Within HSE, the (100) surface plane of Ag2CdGeTe2Se2 [No. 5] (half a plane of Ag termination above Te, from the bulk band edges) is found to have a conduction band minimum below the vacuum level of 4.41 eV.
The (100) surface plane of CuAlTeO6 [No. 102] (3 O termination above CuAlTe, pattern: 2 of 2 that end so, from the bulk band edges) was studied in r²SCAN, where its conduction band minimum below the vacuum level equals 7.22 eV.
Within HSE, the (110) surface plane of β-B2O3 [No. 36] (BO termination above O, from the bulk band edges) is found to have a conduction band minimum below the vacuum level of -1.40 eV.
The (110) surface plane of TiGeO4 [No. 65] (O termination above Ge, from the bulk band edges) was studied in HSE, where its conduction band minimum below the vacuum level equals 6.53 eV.
Within HSE, the (110) surface plane of Cu2SiS3 [No. 36] (CuSiS2 termination above Cu2S2, from the bulk band edges) is found to have a conduction band minimum below the vacuum level of 3.56 eV.
The (110) surface plane of PdP2 [No. 15] (half a plane of P termination above Pd, from the bulk band edges) was studied in HSE, where its conduction band minimum below the vacuum level equals 3.95 eV.
The (10-10) surface of Rb2NbF6 [P-3m1] (ending in RbF over 2 F, from the bulk band edges) was studied in HSE, where its conduction band minimum below the vacuum level equals 1.04 eV.
The (110) surface plane of C-type Er2Si2O7 (2 O termination above Er, from the bulk band edges) was studied in r²SCAN (remark: 4f levels left out), where its conduction band minimum below the vacuum level equals 1.86 eV.
Within r²SCAN, the (10-11) surface of C40 CrSi2 [P6222] (ending in half a plane of Si over Si, from the bulk band edges) is found to have a conduction band minimum below the vacuum level of 4.21 eV.
The (100) surface plane of orthorhombic perovskite LaGaO3 (O termination above LaGaO, from the bulk band edges) was studied in r²SCAN, where its conduction band minimum below the vacuum level equals 2.23 eV.
Within HSE, the (111) surface plane of vacancy-ordered double perovskite Cs2SnCl6 (CsCl3 termination above Sn, from the bulk band edges) is found to have a conduction band minimum below the vacuum level of 3.73 eV.
The (312) surface plane of V4Co5Sb5 [No. 82] (V4Co3Sb4 termination above CoSb, from the bulk band edges) was studied in r²SCAN, where its conduction band minimum below the vacuum level equals 3.93 eV.
The (001) surface of SnN2Se2 [C2/m] (ending in Se over Sn, from the bulk band edges) was studied in r²SCAN+rVV10, where its conduction band minimum below the vacuum level equals 5.29 eV.
Within r²SCAN, the (001) surface plane of Ca2CrN3 [No. 2] (N termination above Ca, from the bulk band edges) is found to have a conduction band minimum below the vacuum level of 3.01 eV.
Within r²SCAN+rVV10, the (010) surface plane of Ba2MgAs2 [No. 36] (Ba termination above As, from the bulk band edges) is found to have a conduction band minimum below the vacuum level of 1.82 eV.
The (101) surface plane of Sr5As2OS [No. 123] (half a plane of Sr2O termination above Sr, from the bulk band edges) was studied in HSE, where its conduction band minimum below the vacuum level equals 0.77 eV.
The (0001) surface plane of LaCrTeO6 [No. 163] (half a plane of La termination above 3 O, from the bulk band edges) was studied in r²SCAN+U, where its conduction band minimum below the vacuum level equals 0.63 eV.
Within r²SCAN+U, the (010) surface plane of MnCrF4 [No. 14] (F termination above F and MnCr, from the bulk band edges) is found to have a conduction band minimum below the vacuum level of 2.87 eV.
Within HSE, the (10-3) surface plane of Ca2B2O5 [No. 14] (O (out of CaBO4) termination above CaBO3 (out of CaBO4) and CaBO, from the bulk band edges) is found to have a conduction band minimum below the vacuum level of 0.35 eV.
Within r²SCAN, the (10-10) surface plane of La3CoAlS7 [No. 173] (S termination above 2 Co, from the bulk band edges) is found to have a conduction band minimum below the vacuum level of 5.37 eV.
The (011) surface plane of LaYO3 [No. 73] (LaO termination above O, from the bulk band edges) was studied in HSE, where its conduction band minimum below the vacuum level equals 0.04 eV.
Within HSE, the (10-1) surface plane of AgTiF6 [No. 2] (half a plane of Ag termination above F, from the bulk band edges) is found to have a conduction band minimum below the vacuum level of 7.16 eV.
Within HSE, the (120) surface of Gd2WO6 [P212121] (ending in 2 O over O, from the bulk band edges) is found to have a conduction band minimum below the vacuum level of 2.83 eV.
The (100) surface plane of alpha-SnS (Sn termination above S, from the bulk band edges) was studied in HSE, where its conduction band minimum below the vacuum level equals 3.46 eV. In experiments on it, the electron affinity is 3.78 eV (orthorhombic (GeS-type, Pnma), (100) face, photoemission plus optical absorption).
The (001) surface of MnTi2O4 [I41/a] (ending in 2 O over 2 Ti, from the bulk band edges) was studied in HSE, where its conduction band minimum below the vacuum level equals 2.71 eV.
The (01-12) surface plane of MgGeO3 ilmenite (O termination above O and Mg, from the bulk band edges) was studied in HSE, where its conduction band minimum below the vacuum level equals 2.08 eV.
Within HSE, the (010) surface plane of Cd3O2S [No. 9] (CdO termination above S, from the bulk band edges) is found to have a conduction band minimum below the vacuum level of 5.51 eV.
The (001) surface of LaPO4 [P21/c] (ending in half a plane of O over La, from the bulk band edges) was studied in HSE, where its conduction band minimum below the vacuum level equals 1.02 eV.
The (110) surface of CdAl4O7 [C2/c] (ending in O over Al, from the bulk band edges) was studied in HSE, where its conduction band minimum below the vacuum level equals 2.85 eV.
Within r²SCAN, the (10-10) surface plane of hexagonal K2GeF6 [No. 186] (half a plane of K termination above F, from the bulk band edges) is found to have a conduction band minimum below the vacuum level of 0.70 eV.
The (001) surface of SrP2 [P21/c] (ending in half a plane of Sr over P, from the bulk band edges) was studied in HSE, where its conduction band minimum below the vacuum level equals 2.47 eV.
Within HSE, the (11-20) surface of CdAlBiTe [R3m] (ending in CdAlBiTe over CdAlBiTe, from the bulk band edges) is found to have a conduction band minimum below the vacuum level of 4.33 eV.